According to SevenNet-l3i5 (machine-learned potential), Ga4O4Si [I-4] has a single-crystal elastic constant C44 of 32.23 GPa, a Poisson's ratio νH in the Hill approximation of 0.350, an aggregate compressional wave velocity VP of 4.938 km s⁻¹, a vt (polycrystal) of 2.374 km s⁻¹ and an elastic Debye temperature θD of 314.5 K.
According to DD-r²SCANH, Sr2MgMoO6 [Fm-3m] has a calculated E_gap of 4.20 eV. Experiment gives Sr2MgMoO6 (I4/m) a band gap of 2.7 eV (powder, diffuse reflectance).
At the rMS-RPBEl level, Ag2Cu [I4/mcm] shows a calculated E_gap of 0.00 eV.
According to r²SCAN+D3(BJ)-ATM, TiO2-II [Pbcn] (+5.4% shear strain between [001] and [100]) (remark: without LO-TO splitting) has a highest-frequency Γ mode without LO–TO splitting of 827 cm⁻¹. When unstrained TiO2 (rutile, P42/mnm) is measured, the highest zone-centre phonon is 24.78 THz (B2g mode, Raman scattering).